With PET-OMat-S (machine-learned potential), we obtain for YIr [P63/mmc] a volume of 23 Å³/atom. Experiment gives YIr (Pm-3m) a volume of 19.65 Å³/atom (diffraction).
With r²SCAN, we obtain for Ba₂SrAu₃O₆ [C2/m] a volume of 22 Å³/atom.
With LDA, we obtain for HgZn2SSe2 [P3m1] a volume of 22 Å³/atom.
Calculations on Sn4SSe3 [R-3m] (-2.4% uniaxial strain along [1-100]) with PET-OMAD-S (machine-learned potential) yield a volume of 25 Å³/atom.